Calculated properties

BiSrBaSbO6 (space group R3) was studied in r²SCAN, where its static dielectric constant κ equals 30.1.
K3Mo2O7Br (space group P63/mmc) was studied in r²SCAN, where its static dielectric constant κ equals 8.1.
V4O13As2 (space group P1) was studied in r2SCAN and HSE06, where its static dielectric constant κ equals 12.1.
Within r²SCAN, barium tin oxide (BaSn2O3) (space group C2/c) is found to have a static dielectric constant κ of 18.2.
Within r2SCAN+U and HSE06, iron orthosilicate (Fe2SiO4) (space group R-3) is found to have a static dielectric constant κ of 10.1. Measurements on Fe2SiO4 (Pnma) find a static permittivity of 8.58 (along b, two-terminal capacitance at 1 MHz).
the Fe-Al compound FeAl2 (space group Fddd) was studied in r2SCAN and HSE06, where its static dielectric constant κ equals 59.5.
BAsO3 (space group P2_1/c) was studied in r2SCAN and r2SCAN+rVV10, where its static dielectric constant κ equals 5.9.
Within r²SCAN, bismuth scandate (BiScO3) (space group R3c) is found to have a static dielectric constant κ of 35.2.
Within r²SCAN, KBa2P5O15 (space group Pc) is found to have a static dielectric constant κ of 7.0.
Within r²SCAN, dysprosium niobate (DyNbO4) (space group C2/c) is found to have a static dielectric constant κ of 19.4. In experiments on it, the static permittivity is 17.8 (ceramic, microwave frequency (GHz)).
zinc hafnium oxide (Zn2HfO4) (space group C2/m) was studied in r²SCAN, where its static dielectric constant κ equals 15.4.
IrNiSbO6 (space group P4_2nm) was studied in r2SCAN+U and HSE06, where its static dielectric constant κ equals 14.9.
Within r2SCAN and r2SCAN+rVV10, strontium magnesium arsenide (SrMg2As2) (space group P-3m1) is found to have a static dielectric constant κ of 13.0.
elpasolite CuNaK2F6 was studied in r2SCAN and HSE06, where its static dielectric constant κ equals 6.5.
Within r²SCAN, weberite strontium pyroantimonate is found to have a static dielectric constant κ of 13.4.
BaGaON (space group Pca21) was studied in r²SCAN, where its static dielectric constant κ equals 25.8.